First-principles data

In2TeSe2 (Cm) was studied in DFT (PBE), where its electron mass in the lightest direction equals 0.11 mₑ, its electron mass in the heaviest direction equals 0.16 mₑ, its density-of-states mass of the electrons equals 0.12 mₑ, its electrons' distance to the next band at their edge equals 1.44 eV, its electrons' least distance to the next band, among the states near their edge equals 1.34 eV and its hole mass in the lightest direction equals 1.02 mₑ.
Within r2SCAN meta-GGA, KNaBe2Sb2 (P-6m2) is found to have a volume of 25.7 Å³ per atom.
As4SeS4 (C2/c) was studied in r2SCAN meta-GGA, where its energy of formation equals -0.13 eV per atom.
ZrTiO4 (Cmm2) was studied in r2SCAN meta-GGA, where its calculated least direct gap equals 3.33 eV. As measured, ZrTiO4 (alloy, Pbcn) has a band gap of 3.65 eV (diffuse reflectance at room temperature).
Within optB86b-vdW, NH3F (R-3m) is found to have a volume of 8.1 Å³ per atom.
Within r²SCAN, for the best-conducting or the mean polarisation, NaSrHg2 (Fm-3m) is found to have an energy of the lowest plasmon for the best-conducting or the mean polarisation of 2.92 eV.
Li5P2 (R-3m) was studied in r2SCAN meta-GGA, where its calculated band gap equals 0.00 eV.
FeIn2GaSe4 (P1) was studied in r²SCAN+rVV10, where its density equals 5.37 g/cm³, its energy above competing phases equals 160 meV/atom and its cohesive energy equals 3.44 eV/atom.